Q: What does HSE06 give for orthorhombic Na₂CrO₃ (Fddd)?
A: The calculated band gap is 2.6 eV.

Task: estimate the HSE06 result for RbTlAu2I4 (I422).
Answer: calculated band gap 3.6 eV

Q: What does r2SCAN give for tetragonal copper manganese arsenide (P4/nmm)?
A: The calculated band gap is 0.4 eV.

Q: What does r²SCAN+U+rVV10 give for Tl3Ni2MnCl9 (R-3m)?
A: The calculated band gap is 2.4 eV.

Task: estimate the r²SCAN+rVV10 result for triclinic Sr₃Co₂O₅(OH)₂ (P1̄).
Answer: calculated band gap 0.8 eV

Q: What does HSE06 give for elpasolite Cs₂NaLaF₆ (Fm3̄m)?
A: The calculated band gap is 8.8 eV.

Q: What does r2SCAN give for trigonal MnScRuO₆ (P312)?
A: The calculated band gap is 1.2 eV.

Q: What does HSE06 give for tetragonal silicon ditelluride (P4₂/nmc)?
A: The calculated band gap is 0.7 eV.

Task: estimate the r2SCAN result for ZrPSe (Immm).
Answer: calculated band gap 0.0 eV

Task: estimate the HSE06 result for trigonal CsKTa₂S₆ (P3m1).
Answer: calculated band gap 0.9 eV

Q: What does HSE06 give for cubic sodium hexafluorobismuthate (Fm3̄m)?
A: The calculated band gap is 5.3 eV.

Q: What does HSEsol give for monoclinic La₂BrCl₂ (C2/m)?
A: The calculated band gap is 0.8 eV.

Q: What does DD-RSH-CAM with spin-orbit coupling give for tetragonal RbAlSiS₄ (I4̄)?
A: The calculated band gap is 6.1 eV.

Q: What does r²SCAN+rVV10 give for monoclinic Sr₂Lu₂S₅ (Cm)?
A: The calculated band gap is 1.5 eV.

Q: What does DD-RSH-CAM with spin-orbit coupling give for orthorhombic Na₈P₂Se (Immm)?
A: The calculated band gap is 1.6 eV.

Task: estimate the HSE06 result for TlInThF6 (Pm).
Answer: calculated band gap 3.4 eV

Q: What does HSE06 with spin-orbit coupling give for AcNbO4 (I41/a)?
A: The calculated band gap is 6.1 eV.

Task: estimate the HSE06 result for orthorhombic lead sulphate (Pmn2₁).
Answer: calculated band gap 5.9 eV

Q: What does HSE06 give for LaTaO4 (C2/c)?
A: The calculated band gap is 5.7 eV.

Q: What does HSE06 give for tetragonal Cs₂AuF₅ (P4/mmm)?
A: The calculated band gap is 2.3 eV.

Task: estimate the r²SCAN+rVV10 result for monoclinic Cs₃BAs₂ (C2/c).
Answer: calculated band gap 1.9 eV
In the lab, Cs3BAs2 (monoclinic) shows a band gap of 1.8 eV (single crystal).

Q: What does an optimally tuned hybrid with spin-orbit coupling give for cubic cesium titanium(IV) iodide?
A: The calculated band gap is 2.6 eV.
In experiments on it, the band gap is 1.02 eV.

Task: estimate the r²SCANh result for tetragonal RbKNb₂O₆ (P4/mmm) (no spin).
Answer: calculated band gap 2.7 eV

Task: estimate the DD-r²SCANH with spin-orbit coupling result for monoclinic barium tellurite (P2₁/m).
Answer: calculated band gap 4.9 eV
When it is measured, the band gap is 3.7 eV (powder, diffuse reflectance).

Q: What does r2SCAN give for tetragonal MgAu₂ (I4/mmm)?
A: The calculated band gap is 0.0 eV.

Task: estimate the HSEsol result for monoclinic ditellurium chloride (C2/m).
Answer: calculated band gap 1.2 eV

Task: estimate the r2SCAN result for orthorhombic YPdIn₂ (Cmcm).
Answer: calculated band gap 0.0 eV

Q: What does HSE06 give for La2Al3I15 (R32)?
A: The calculated band gap is 3.7 eV.

Q: What does r²SCAN+rVV10 give for triclinic BePdF₆ (P1)?
A: The calculated band gap is 1.8 eV.

Q: What does r²SCAN+rVV10 give for BaPb2As2 (R-3m)?
A: The calculated band gap is 0.0 eV.

Task: estimate the HSE06 result for tetragonal lithium strontium orthosilicate (I4̄2m).
Answer: calculated band gap 6.9 eV

Q: What does HSEsol give for hexagonal Na₂Be₂AsP (P6̄m2)?
A: The calculated band gap is 1.8 eV.